Calculated properties

Calculations on Pb₅SnS₅Se (Pm) (-2% axial strain in the [100] direction) with MS-PBEl yield a V/N of 27.1 Å^3/atom. Calculations on YRuPO (P4/nmm) with DFT-r2SCAN yield a V/N of 15.6 Å^3/atom. Calculations on Bi2O3 (P31c) with DFT-r2SCAN yield a V/N of 16.0 Å^3/atom. Experiment gives Bi2O3 (P-421c) a volume of 16.88 Å³/atom (diffraction). With DFT-HSE06, we obtain for Sn2Cd3S3Se2 (R3m) a V/N of 30.0 Å^3/atom. Calculations on BaIrPb (P4/nmm) (at a pressure of 8 GPa) with DFT-r2SCAN yield a V/N of 25.7 Å^3/atom. With DFT-r2SCAN, we obtain for Co3Ni3Ge2Si4 (Pm) (at 8 GPa) a V/N of 11.2 Å^3/atom. Calculations on Ti₃NbFe (C2/m) (at a pressure of 4 GPa) with DFT-r2SCAN yield a V/N of 15.1 Å^3/atom. With DFT-r2SCAN, we obtain for Lu2Co3NiSi4 (I212121) a V/N of 14.0 Å^3/atom. Calculations on Mg₂Zn₅O₇ (Imm2) (Imm2 configuration, 29% heteroatomic pairs) with DFT-HSE06 yield a V/N of 12.0 Å^3/atom. Calculations on C7H4F2Se (P21/m) with rVV10 yield a V/N of 13.3 Å^3/atom. Calculations on MnP₂ (P6/mmm) with MS0 (remark: not the ground state; doubtful: this method may have relaxed the cell to another structure than the given one) yield a V/N of 15.8 Å^3/atom. Calculations on C14H18Br2At2N2 (P-1) (at 1.5 GPa) with DFT-r2SCAN yield a V/N of 11.4 Å^3/atom.